Task: estimate the r²SCAN result for Ga2AlTe3 (C2/m, no. 12).
Answer: magnetization M 0.0 Bohr magnetons per atom

Task: estimate the HSE06 result for MgBe2Te3 (Cc, no. 9).
Answer: calculated minimum vertical gap between the valence and conduction bands 3.09 eV, bandgap calculated with spin–orbit coupling (SOC) 2.46 eV, crystal density 4.58 g/cm^3 and formation energy ΔE_cp relative to the most competing phases 47 meV atom⁻¹

Task: estimate the r2SCAN+DMFT at 600 K with a fixed double counting result for hexagonal dicobalt germanide (double counting: fixed, kelvin: 600, wavelength: 633).
Answer: paramagnetic gap from the DMFT optics calculation 0.0 eV, R(633 nm) from DMFT 51 %, α(633 nm) from DMFT 57.7 per μm, DMFT optical spectral weight below 0.5 eV relative to band theory 96 %, DMFT-calculated solar-weighted absorptance of the optically smooth metal 44 % and daylight transmittance of a 10 nm film of the metal from dynamical mean-field theory 31 %
In the lab, Co2Ge (hexagonal, P63/mmc) shows a band gap of 0 eV (metallic, no gap).

Q: What does r2SCAN+U give for Li3V(PO4)2 (C2/m)?
A: The magnetization M is 0.0 Bohr magnetons per atom.

Q: What does r2SCAN+rVV10 give for HgCd2S3 (Cc)?
A: The crystal density is 5.73 g/cm^3, the formation energy ΔE_cp relative to the most competing phases is 19 meV atom⁻¹ and the cohesive energy is 2.68 eV/atom.

Q: What does r²SCAN give for Sr2SnS4 (Pnma, no. 62)?
A: The max. principal κ_L (300 K, BTE, r2SCAN) is 2.93 W m-1 K-1.

Q: What does r2SCAN+rVV10 give for tricalcium aluminate (R-3, no. 148)?
A: The atomic volume is 14 A^3/atom.
In the lab, Ca3Al2O6 (Pm-3m) shows a volume of 13.43 Å³/atom (diffraction).

Task: estimate the r²SCAN result for the (116) surface of Sr4Cd3Tl (I4/mmm, no. 139).
Answer: work function φ 2.9 eV

Task: estimate the Boltzmann equation in r2SCAN result for CaCdSeS (P3m1, no. 156).
Answer: fractional contribution of intermode tunnelling to κ_ph at T = 300 K from the phonon Boltzmann equation in r2SCAN 2.57 %, ratio of κ_L in the most conductive direction to that in the least conductive at 300 K (Boltzmann transport, r²SCAN) 1.64, lowest principal lattice thermal conductivity at 300 K from the phonon Boltzmann equation with r2SCAN force constants 2.62 W m-1 K-1, average relative linewidth ⟨Γ/ω⟩ at 300 K from the r2SCAN phonon Boltzmann equation 3.24 % and r2SCAN direction-averaged lattice thermal conductivity κ_L at 300 K 3.74 W m-1 K-1

Task: estimate the r2SCAN, quasi-harmonic to first order result for HgZnSeS (R3m, no. 160).
Answer: α_V/3 at 300 K (r2SCAN) 6.1 ppm/K, mean linear CTE (300–1000 K, r2SCAN) 6.6 ppm/K, r2SCAN-calculated mean Grüneisen constant at 300 K 0.69 and r2SCAN thermal pressure coefficient at 300 K 1.10 MPa/K

Q: What does AMSET (on r2SCAN's bands) give for Hg5Ga2S8 (I-4m2, no. 119)?
A: The photodiode electron mobility μ_n is 166.8 cm2/V·s and the μ_p in the photodiode is 7.5 cm2/V·s.

Task: estimate the r²SCAN result for LiMgZr (P4/nmm, no. 129).
Answer: bulk modulus 36 GPa

Q: What does r²SCAN give for La2Ir4ZnGe3 (P-4m2, no. 115)?
A: The crystal density is 11.85 g/cm^3, the formation energy ΔE_cp relative to the most competing phases is -9 meV atom⁻¹, the cohesive energy is 5.75 eV/atom and the DOS at E_F is 0.61 per eV per atom.

Q: What does r2SCAN+U give for the (11-22) surface of SrMn2F6 (P-31m)?
A: The γ_surf is 0.5 J/m².

Task: estimate the G0W0 from r2SCAN result for Sc2TaCo3 (P-3m1, no. 164) (start: r²SCAN).
Answer: G0W0 electron lifetime at 2 eV 8.4 fs, G0W0 electron inelastic mean free path at 2 eV 1.9 nm, G0W0 hole lifetime at 2 eV 9.5 fs, hole IMFP at 2 eV (G0W0) 1.4 nm and G0W0 electron inelastic mean free path at 5 eV 0.7 nm

Q: What does Boltzmann equation in PET-MAD, on a structure that the potential relaxed and DFT didn't give for InAl3P4 (P-43m) (temperature: 300, grain: 20)?
A: The mean LTC at 300 K (phonon Boltzmann equation, machine-learned force field) is 32.99 W m-1 K-1, the largest principal value of the lattice thermal conductivity tensor at 300 K (machine learning interatomic potential, phonon BTE) is 32.99 W m-1 K-1, the lattice contribution to the thermal conductivity at 300 K, minimized over direction (Boltzmann equation, ML interatomic potential) is 32.99 W m-1 K-1, the ratio of maximum to minimum directional lattice thermal conductivity at 300 K from the Boltzmann transport equation with a machine learning interatomic potential is 1.00, the average lattice thermal conductivity without isotope scattering at 300 K from the Boltzmann transport equation with a machine-learned interatomic potential is 33.08 W m-1 K-1 and the mean frequency-normalised phonon linewidth at 300 K from MLIP-based Boltzmann transport is 0.44 %.

Task: estimate the Boltzmann equation in r2SCAN result for Hf3SnO8 (P1, no. 1) (temperature: 300).
Answer: lattice thermal conductivity (κ_xx + κ_yy + κ_zz)/3 at 300 K (r2SCAN, BTE) 7.06 W m-1 K-1, lowest principal lattice thermal conductivity at 300 K from the phonon Boltzmann equation with r2SCAN force constants 6.08 W m-1 K-1, ratio of κ_L in the most conductive direction to that in the least conductive at 300 K (Boltzmann transport, r²SCAN) 1.26, mean relative phonon linewidth at 300 K (r2SCAN) 1.7 % and proportion of the phonon thermal conductivity due to interband tunnelling at 300 K in r2SCAN 4.55 %

Task: estimate the r²SCAN result for Hf3ZrN (P-1, no. 2).
Answer: atomic volume 19 A^3/atom

Task: estimate the r²SCAN result for rubidium tetratitanate (C2/m, no. 12) (gap: own, wavelength: 589, thickness: 500).
Answer: calculated absorption onset offset E_onset − E_g 0.08 eV, calculated Kane energy at the minimum direct band gap 0.79 eV, index of refraction at 589 nm 2.09 and Δn at 589 nm 0.097

Q: What does Boltzmann equation in the hybrid HSE06 give for stannite Cu2CdSnS4 (I-42m)?
A: The ratio of maximum to minimum directional lattice thermal conductivity at 300 K from the Boltzmann transport equation with HSE06 is 1.16, the lowest principal lattice thermal conductivity (LTC) at 300 K from an HSE06 phonon BTE calculation is 5.80 W m-1 K-1, the mean fractional phonon linewidth ⟨Γ/ω⟩ at T = 300 K from HSE06 is 2.4 % and the average lattice thermal conductivity at 300 K from the Boltzmann transport equation (HSE06) is 6.43 W m-1 K-1.

Task: estimate the r²SCAN result for LiVF5 (C2/c, no. 15) (remark: the magnetic order is undecided).
Answer: highest magnetic moment on any atom 0.76 Bohr magnetons, magnetization 0.14 T and energetic preference for ferromagnetism over the lowest-lying alternative ordering 4 meV per magnetic atom

Q: What does HSE06 give for GaAlSb2 (R3m)?
A: The 300 K lattice thermal conductivity (LTC) along a from the Peierls–Boltzmann equation using HSE06 is 44.15 W m-1 K-1, the b-axis lattice thermal conductivity at 300 K (HSE06, phonon BTE) is 44.15 W m-1 K-1, the lattice part of the thermal conductivity parallel to c at 300 K (Boltzmann transport theory, HSE06 hybrid DFT) is 41.38 W m-1 K-1, the κ-weighted median phonon MFP (HSE06, BTE, 300 K) is 989.2 nm, the orientation-averaged phonon thermal conductivity at 300 K excluding phonon-isotope scattering (BTE with the HSE06 hybrid functional) is 44.20 W m-1 K-1 and the 4ph share of the total scattering rate of heat-carrying phonons at 300 K (HSE06 phonon BTE) is 17.1 %.

Q: What does r²SCAN give for Tl2PdSe2 (Pbam, no. 55)?
A: The modulus of rigidity (G) is 9 GPa and the elastic modulus is 26 GPa.

Q: What does r2SCAN+rVV10 give for the (211) surface of rubidium perchlorate (Pnma, no. 62)?
A: The γ_surf is 0.2 J/m².